First-principles data

crystal, space group, measured, functional, calculated minimum direct energy gap [eV]
ordered PbS0.5Se0.5, Pmmm, "PbS0.5Se0.5 (alloy, Fm-3m): band gap 0.33 eV (300 K)", LAK, 1.098